When Mn2SnBi (P-6m2) is calculated with r2SCAN, the E_f is -0.01 eV atom⁻¹.
When Cs2AgCrCl6 (P-3m1) is calculated with r²SCAN+U, the ρ_calc is 3.60 g cm⁻³ and the energy above the convex hull of competing phases is 0 meV/atom.
When Rb3Cl2 (R-3m) is calculated with r²SCAN+rVV10, harmonic, the lowest zone-center optical phonon frequency from r2SCAN (imaginary modes shown as negative) is 35 cm⁻¹, the r2SCAN maximum zone-center phonon frequency without the nonanalytic correction is 153 cm⁻¹, the r2SCAN frequency of the softest cell-doubling mode (imaginary shown as negative) is 7 cm⁻¹, the r²SCAN minimum phonon frequency (negative if imaginary, otherwise set to 0) is 0 cm⁻¹, the highest lattice vibrational frequency from the r2SCAN meta-GGA is 153 cm⁻¹ and the average phonon frequency (r2SCAN) is 82 cm⁻¹.
When SbBO3 (Pna2_1) is calculated with HSE06, the calculated bandgap energy is 5.16 eV.
When lithium osmate (R-3c) is calculated with r2SCAN, the largest site-resolved magnetic moment is 1.04 Bohr magnetons and the saturation magnetisation μ_0M_s is 0.00 T.
When Rb2TlAgBr6 (Fm-3m) is calculated with r2SCAN, the magnetization M is 0.00 μ_B/atom.
We ran PBE on ScVN2Cl2 (P2_1/m) and found that its calculated lowest direct bandgap is 1.09 eV.
When Zr3O4TeS (P4mm) is calculated with r²SCAN+rVV10, the volume per atom is 14.8 Å^3/atom.
When EuIr2GeAs (I4mm) is calculated with r2SCAN, the magnetization M is 0.00 μ_B/atom.
When AgHgMnI5 (P2_1) is calculated with a study of an altermagnet's splitting in HSE06 (with r²SCAN+rVV10's k-mesh correction), the HSE06-calculated average altermagnetic (AM) splitting of opposite-spin bands is 0.018 eV.
We ran r2SCAN on Na6CuPt2O6 (Immm) and found that its E_f is -1.23 eV atom⁻¹.
When Lu4Ta2O11 (P-1) is calculated with PBE, the ρ_calc is 9.57 g cm⁻³ and the atomization energy per atom is 7.24 eV atom⁻¹.
When lead bismuth oxyiodide (P4/mmm) (temperature: 300, doping: 20) is calculated with r²SCAN's bands with HSE06's correction to the gap (with spin-orbit coupling), the calculated band gap (+) or band overlap (−) with spin–orbit coupling is 1.43 eV.
When Sr2ScMoO6 (P-1) is calculated with r²SCAN+U, the largest site-resolved magnetic moment is 0.51 Bohr magnetons, the saturation magnetisation μ_0M_s is 0.00 T and the energetic preference for ferromagnetism over the lowest-lying alternative ordering is -16 meV per magnetic atom.
When Fe3Ir2 (P4/m) is calculated with r2SCAN, the E_f is -0.16 eV atom⁻¹.
When Ba3Gd2Sc2O9 (R32) is calculated with PBE, the E_f is -3.17 eV atom⁻¹.
When MnF3 (triclinic, distorted rhombohedral, P-1) is measured, the density is 3.66 g/cm³ (powder, X-ray diffraction). When manganese trifluoride (Pm-3m) is calculated with r²SCAN+U, the ρ_calc is 3.29 g cm⁻³, the energy above the convex hull of competing phases is 23 meV/atom and the N(EF) is 0.13 per eV per atom.
We ran PBE on thallium cadmium triiodide (Pnma) and found that its ρ_calc is 5.84 g cm⁻³, its energy above the convex hull of competing phases is 32 meV/atom and its atomization energy per atom is 1.95 eV atom⁻¹.
We ran r2SCAN on Rb2Mn2CrS4 (Ibam) and found that its largest site-resolved magnetic moment is 3.91 Bohr magnetons, its saturation magnetisation μ_0M_s is 0.00 T and its energetic preference for ferromagnetism over the lowest-lying alternative ordering is -312 meV per magnetic atom.
We ran PBE on HfTa2V6 (P-3m1) and found that its ρ_calc is 10.05 g cm⁻³, its energy above the convex hull of competing phases is 15 meV/atom, its atomization energy per atom is 6.17 eV atom⁻¹ and its N(EF) is 1.92 per eV per atom.
When CsCu5S3 (Pmma) is measured, the band gap is 1.41 eV (UV-vis diffuse reflectance). We ran PBE0 on o-CsCu5S3 and found that its Eg (PBE0) is 1.83 eV.
When WMoPt2 (Pmm2) is calculated with r2SCAN, the K0 is 310 GPa.
We ran r2SCAN on Gd3InSi (Cmmm) and found that its E_f is -0.63 eV atom⁻¹.
Experiment gives CaHI (P4/nmm) a density of 3.76 g/cm³ (PbFCl type). We ran r²SCAN+rVV10 on calcium hydride iodide (P4/nmm) and found that its ρ_calc is 3.96 g cm⁻³, its energy above the convex hull of competing phases is -31 meV/atom and its atomization energy per atom is 3.30 eV atom⁻¹.
We ran r2SCAN on FeSbO3 (Pcca) and found that its ρ_calc is 5.42 g cm⁻³, its energy above the convex hull of competing phases is 43 meV/atom and its atomization energy per atom is 4.65 eV atom⁻¹.
We ran r2SCAN on Cu3MgO4 (P-1) and found that its E_f is -1.25 eV atom⁻¹.
When K2H4Si3B2O12 (Fdd2) is calculated with r²SCAN+rVV10, the E_f is -2.35 eV atom⁻¹.
When CsLa2Br4Cl (I4/mcm) is calculated with HSE06+D3, the volume per atom is 30.8 Å^3/atom.
We ran HSE06 on NaAgBi2O4 (C2) and found that its calculated bandgap energy is 1.79 eV.
When NaCrON (I2_12_12_1) is calculated with r²SCAN+rVV10, the largest site-resolved magnetic moment is 1.66 Bohr magnetons, the saturation magnetisation μ_0M_s is 0.45 T, the magnitude of the spin polarisation of the Fermi-level density of states is 100 % and the energetic preference for ferromagnetism over the lowest-lying alternative ordering is 10 meV per magnetic atom.
As measured, K2ZnS2 (Ibam) has a band gap of 3.9 eV (powder, diffuse reflectance). We ran HSEsol on K2ZnS2 (Ibam) and found that its calculated bandgap energy is 3.78 eV.
We ran r²SCAN+D4 on LaO(OH) (Pmn21) and found that its magnetization M is 0.00 μ_B/atom.